Simulation summary

r²SCAN gives cubic Cu$_{3}$BiTe$_{4}$ (space group P$\bar{4}$3m) a cell parameter a of 6.122 Å, a density ρ of 6.584 g/cm^3 and an average nearest-neighbour interatomic distance of 2.617 Å. HSE06 gives cubic H$_{8}$N$_{2}$ClF (space group F$\bar{4}$3m) (at 7.5 GPa) a cell parameter a of 6.871 Å, a density ρ of 1.853 g/cm^3, an average nearest-neighbour interatomic distance of 1.183 Å, a distance from fluorine to the closest atom in its first coordination shell of 1.940 Å, a first-shell F bond distance (max.) of 1.940 Å and a volume change of -15.58 %. r²SCAN gives orthorhombic Ag$_{2}$SnSe$_{3}$ (space group Cmc2$_{1}$) a cell parameter a of 12.79 Å, a lattice constant b of 7.444 Å, a lattice parameter c of 7.031 Å, a density ρ of 5.669 g/cm^3, an average nearest-neighbour interatomic distance of 2.569 Å and a distance from silver to the closest atom in its first coordination shell of 2.632 Å. When Ag2SnSe3 (cubic) is measured, the density is 7.05 g/cm³ (synthesized at 6.5 GPa and 1000 C, X-ray density). r²SCAN gives monoclinic Ga$_{3}$BN$_{3}$P (space group Cm) (at 6 GPa) a cell parameter a of 11.79 Å, a lattice constant b of 3.158 Å, a lattice parameter c of 5.541 Å, a density ρ of 5.316 g/cm^3, an average nearest-neighbour interatomic distance of 1.814 Å and a distance from phosphorus to the closest atom in its first coordination shell of 1.920 Å. r²SCAN gives Sr2Cr2O5 (space group Pmmm) (spins alternating (001) planes) a cell parameter a of 3.752 Å, a lattice constant b of 3.881 Å, a lattice parameter c of 7.877 Å, a density ρ of 5.202 g/cm^3 and an average nearest-neighbour interatomic distance of 2.072 Å. r²SCAN predicts that HfTaNbWSi2 (space group Cm) has a cell parameter a of 8.744 Å, a lattice constant b of 5.075 Å, a lattice parameter c of 6.175 Å, a density ρ of 11.84 g/cm^3 and an average nearest-neighbour interatomic distance of 2.603 Å. HSE06 gives rhombohedral Zn$_{6}$S$_{3}$Se$_{2}$Te (space group R3m) a cell parameter a of 3.986 Å, a lattice parameter c of 58.73 Å, a density ρ of 4.772 g/cm^3, an average nearest-neighbour interatomic distance of 2.401 Å, a distance from zinc to the closest atom in its first coordination shell of 2.333 Å and a first-shell Zn bond distance (max.) of 2.655 Å. r²SCAN predicts that Sr2NiAuAl4 (space group Amm2) has a cell parameter a of 7.316 Å, a lattice constant b of 4.167 Å, a lattice parameter c of 11.59 Å, a density ρ of 5.066 g/cm^3, an average nearest-neighbour interatomic distance of 2.644 Å and a distance from aluminum to the closest atom in its first coordination shell of 2.434 Å. r2SCAN+D3(BJ) gives monoclinic C$_{12}$H$_{16}$CdN$_{2}$O$_{8}$ (space group C2/m) a cell parameter a of 14.35 Å, a lattice constant b of 6.787 Å, a lattice parameter c of 8.447 Å, a density ρ of 1.940 g/cm^3, an average nearest-neighbour interatomic distance of 1.139 Å and a β (conventional cell) of 116.9 degrees. r²SCAN predicts that V3Mo2 (space group R-3m) (-1.5% uniaxial strain along [11-20]) has a cell parameter a of 4.248 Å, a lattice parameter c of 13.70 Å, a density ρ of 8.106 g/cm^3, an average nearest-neighbour interatomic distance of 2.577 Å, a distance from vanadium to the closest atom in its first coordination shell of 2.571 Å and a first-shell V bond distance (max.) of 3.063 Å. r²SCAN predicts that hexagonal Mg$_{3}$La$_{3}$IrPd$_{2}$ (space group P$\bar{6}$2m) has a cell parameter a of 7.604 Å, a lattice parameter c of 4.250 Å, a density ρ of 6.981 g/cm^3 and an average nearest-neighbour interatomic distance of 2.923 Å. r2SCAN+rVV10 predicts that rhombohedral Ge$_{3}$Bi$_{2}$Te$_{6}$ (space group R3m) (at 2 GPa) has a cell parameter a of 4.189 Å, a lattice parameter c of 62.85 Å, a density ρ of 7.310 g/cm^3, an average nearest-neighbour interatomic distance of 2.915 Å, a distance from germanium to the closest atom in its first coordination shell of 2.786 Å and a first-shell Ge bond distance (max.) of 2.799 Å. Experiment gives Ge3Bi2Te6 (R3m) at ambient pressure a density of 7.15 g/cm³ (directly measured density). Experiment gives Ge3Bi2Te6 (R3m) at ambient pressure a = 4.273 Å (powder X-ray diffraction). r²SCAN gives LuSb2O4Cl (space group P4/mmm, #123) a cell parameter a of 3.743 Å, a lattice parameter c of 8.742 Å, a density ρ of 7.021 g/cm^3 and an average nearest-neighbour interatomic distance of 2.312 Å. HSE06 gives Pb4SSeTe2 (space group Cmmm) a cell parameter a of 8.926 Å, a lattice constant b of 12.64 Å, a lattice parameter c of 4.468 Å, a density ρ of 7.875 g/cm^3 and an average nearest-neighbour interatomic distance of 3.120 Å. r2SCAN+D3(BJ) predicts that trigonal Nb$_{2}$ZrSeTe$_{5}$ (space group P3m1) (-2.4% biaxial strain parallel to (0001)) has a cell parameter a of 3.642 Å, a lattice parameter c of 20.46 Å, a density ρ of 7.021 g/cm^3, an average nearest-neighbour interatomic distance of 2.773 Å, a distance from niobium to the closest atom in its first coordination shell of 2.612 Å and a first-shell Nb bond distance (max.) of 2.807 Å. r2SCAN+D3(BJ) gives monoclinic Ge$_{2}$S$_{2}$SeTe (space group Pm) a cell parameter a of 6.297 Å, a lattice constant b of 3.410 Å, a lattice parameter c of 6.386 Å, a density ρ of 5.036 g/cm^3, an average nearest-neighbour interatomic distance of 2.458 Å and a β (conventional cell) of 90.07 degrees. r²SCAN predicts that rhombohedral Zr$_{2}$WTi$_{2}$C$_{5}$ (space group R$\bar{3}$m) has a cell parameter a of 3.172 Å, a lattice parameter c of 77.75 Å, a density ρ of 7.678 g/cm^3, an average nearest-neighbour interatomic distance of 2.219 Å, a distance from tungsten to the closest atom in its first coordination shell of 2.194 Å and a first-shell W bond distance (max.) of 2.200 Å. HSE06 predicts that monoclinic Y$_{2}$SnTe$_{4}$ (space group Cm) has a cell parameter a of 15.89 Å, a lattice constant b of 4.386 Å, a lattice parameter c of 7.942 Å, a density ρ of 5.457 g/cm^3, an average nearest-neighbour interatomic distance of 3.035 Å and a β (conventional cell) of 117.5 degrees. GGA-PBEsol predicts that Rb2Na2Cu2SbP (space group Pm) has a cell parameter a of 5.622 Å, a lattice constant b of 5.441 Å, a lattice parameter c of 7.245 Å, a density ρ of 3.965 g/cm^3, an average nearest-neighbour interatomic distance of 2.741 Å and a β (conventional cell) of 110.1 degrees. r²SCAN gives cubic Sr$_{6}$In$_{2}$O (space group Fm$\bar{3}$m) a cell parameter a of 10.68 Å, a density ρ of 4.209 g/cm^3, an average nearest-neighbour interatomic distance of 2.841 Å, a distance from strontium to the closest atom in its first coordination shell of 2.574 Å and a first-shell Sr bond distance (max.) of 2.574 Å. HSE06 gives hexagonal Ba$_{3}$SrTa$_{2}$O$_{9}$ (space group P6$_{3}$/m) (at 9 GPa) a cell parameter a of 5.964 Å, a lattice parameter c of 14.84 Å, a density ρ of 7.302 g/cm^3, an average nearest-neighbour interatomic distance of 2.101 Å, a distance from oxygen to the closest atom in its first coordination shell of 1.874 Å and a first-shell O bond distance (max.) of 2.108 Å. As measured, Ba3SrTa2O9 (P63/m) at ambient pressure has a = 6.078, c = 15.336 Å (diffraction). r²SCAN gives orthorhombic MoIr$_{2}$Co (space group Cmcm) (-0.75% biaxial strain parallel to (001)) a cell parameter a of 5.371 Å, a lattice constant b of 9.239 Å, a lattice parameter c of 4.304 Å, a density ρ of 16.77 g/cm^3, an average nearest-neighbour interatomic distance of 2.608 Å and a distance from cobalt to the closest atom in its first coordination shell of 2.621 Å. r²SCAN gives tetragonal Ti$_{6}$ZnSn (space group P4/mmm) (+0.75% biaxial strain parallel to (001)) a cell parameter a of 5.823 Å, a lattice parameter c of 4.031 Å, a density ρ of 5.727 g/cm^3, an average nearest-neighbour interatomic distance of 2.853 Å, a distance from titanium to the closest atom in its first coordination shell of 2.827 Å and a first-shell Ti bond distance (max.) of 2.995 Å. HSE06 gives CsRbCu4Cl4I2 (space group Pm) a cell parameter a of 7.637 Å, a lattice constant b of 5.599 Å, a lattice parameter c of 8.889 Å, a density ρ of 4.061 g/cm^3, an average nearest-neighbour interatomic distance of 2.586 Å and a β (conventional cell) of 110.9 degrees. r²SCAN predicts that YAu2Zn5 (space group Immm) (-1.5% biaxial strain in the (001) plane) has a cell parameter a of 3.667 Å, a lattice constant b of 7.361 Å, a lattice parameter c of 10.30 Å, a density ρ of 9.676 g/cm^3, an average nearest-neighbour interatomic distance of 2.633 Å and a distance from gold to the closest atom in its first coordination shell of 2.553 Å. r²SCAN gives Sr2RuMnO6 (space group I4/m) (remark: not the ground state; doubtful: the run may have ended in a false, metastable or unconverged electronic or spin state) a cell parameter a of 5.441 Å, a lattice parameter c of 7.840 Å, a density ρ of 6.114 g/cm^3 and an average nearest-neighbour interatomic distance of 2.049 Å. HSE06+D3 gives monoclinic SnIBr$_{2}$ (space group C2/m) (-3% biaxial strain parallel to (001)) a cell parameter a of 7.195 Å, a lattice constant b of 12.01 Å, a lattice parameter c of 8.740 Å, a density ρ of 3.777 g/cm^3, an average nearest-neighbour interatomic distance of 2.515 Å and a distance from bromine to the closest atom in its first coordination shell of 2.467 Å. r²SCAN predicts that tetragonal RuCoIr$_{6}$ (space group P4/mmm) has a cell parameter a of 3.802 Å, a lattice parameter c of 7.605 Å, a density ρ of 19.84 g/cm^3, an average nearest-neighbour interatomic distance of 2.680 Å, a distance from cobalt to the closest atom in its first coordination shell of 2.677 Å and a first-shell Co bond distance (max.) of 2.688 Å. r²SCAN gives Ti2AlC MAX phase (space group P63/mmc) a cell parameter a of 3.055 Å, a lattice parameter c of 13.72 Å, a density ρ of 4.037 g/cm^3, an average nearest-neighbour interatomic distance of 2.299 Å, a distance from aluminum to the closest atom in its first coordination shell of 2.886 Å and a first-shell Al bond distance (max.) of 3.055 Å. As measured, Ti2AlC (P63/mmc) has a = 3.056, c = 13.623 Å and a density of 4.1 g/cm³ (211 MAX phase). HSE06 gives monoclinic BaBiO3 (space group C2/m) (+1.5% uniaxial strain along [001]) a cell parameter a of 10.63 Å, a lattice constant b of 6.102 Å, a lattice parameter c of 6.275 Å, a density ρ of 7.929 g/cm^3, an average nearest-neighbour interatomic distance of 2.251 Å and a distance from oxygen to the closest atom in its first coordination shell of 2.107 Å. Experiment gives BaBiO3 (monoclinic distorted perovskite, C2/m) a = 6.182, b = 6.136, c = 8.663 Å (ceramic, 300 K, X-ray powder diffraction, on the paper's own axes). Experiment gives unstrained BaBiO3 (orthorhombic) a density of 7.88 g/cm³. HSE06 gives CsRbPtC2 (space group P3m1) a cell parameter a of 5.585 Å, a lattice parameter c of 5.221 Å, a density ρ of 5.150 g/cm^3 and an average nearest-neighbour interatomic distance of 2.208 Å. r²SCAN predicts that Ti6PtIn (space group Pm-3) has a cell parameter a of 5.121 Å, a density ρ of 7.383 g/cm^3, an average nearest-neighbour interatomic distance of 2.558 Å, a distance from indium to the closest atom in its first coordination shell of 2.886 Å and a first-shell In bond distance (max.) of 2.886 Å.